HfTiSn₂C₄ in P3m1 / r²SCAN / volume: 15 Å³ per atom
Ca2Ta2O7 in Fd-3m, -3% uniaxial strain along [111] / r²SCAN+SOC / volume: 13 Å³ per atom [expt.: unstrained Ca2Ta2O7 (Fd-3m): volume = 12.67 Å³/atom (diffraction)]
ZrTiZn₂Cu₂In₂ in P-4m2 / AM05 / average DOS within approximately ±0.2 eV of the Fermi level: 0.503 states/eV per atom
TaNbCo₃Ag in R3m, lattice fixed to that of TaNbCo₃Cu / r²SCAN / average DOS within approximately ±0.2 eV of the Fermi level: 0.942 states/eV per atom
Mn3Co4Zn in R-3m / HSE / average DOS within approximately ±0.2 eV of the Fermi level: 0.260 states/eV per atom / spin polarization near the Fermi level: 4.03 % / largest atomic spin magnetic moment: 4.049 μ_B
Ta3Ti3N4 in P4mm, on the lattice of Ta3W3N4 / r²SCAN / average DOS within approximately ±0.2 eV of the Fermi level: 0.449 states/eV per atom
Mg₂Cd₂S₃Se in P3m1 / GGA-PBEsol / enthalpy of formation: -1.0 eV atom⁻¹
silver aluminum sulfide in P3m1, +1.5% (11-20) biaxial strain / GGA-PBEsol (remark: without LO-TO splitting) / maximum zone-center phonon frequency (no LO-TO splitting): 438 cm⁻¹
K₃WO₃F₃ in R3 / r²SCAN+D3(BJ) / electron band mass: 2.87 m_0
silver(III) oxide in Fdd2, -3% (100) biaxial strain / HSE / calculated direct band gap: 2.209 eV / strain energy: 13.53 meV per atom / average in-plane stress (σxx + σyy)/2 (tensile > 0): -5.888 GPa
CuIn₃Sb₂S₂ in P-4m2 / PBEsol+D3(BJ) / volume: 26 Å³ per atom
CsNaAuBi in Ama2 / PET-OMAD-S (machine-learned potential) / enthalpy of formation: -0.3 eV atom⁻¹